SrGeO3 (P-1), (001) surface by r²SCAN => IP 6.3 eV
MgP2 (Pna2_1), Nb on the P site by the study of a defect (r2SCAN, along one configuration coordinate) => full width at half-maximum (FWHM) of the defect-related PL band at 300 K 0.29 eV, total Huang-Rhys (HR) factor of the defect centre 12.8
tungsten hexaazide (W(N3)6) (P-3) by G0W0 with spin-orbit coupling => calculated band-gap energy 3.5 eV
pure-silica zeolite A (silicon dioxide) by r2SCAN0 => calculated smallest valence-to-conduction band separation at the same k-point 8.59 eV, ρ_calc 1.43 g/cc, signed distance to the hull of all other phases (positive above) 22 meV per atom [lab value: SiO2 (P42/mnm): optical gap 8.75 eV (single crystal, 290 K, optical absorption threshold); SiO2 (amorphous, fused quartz fiber): density 2.2 g/cm³]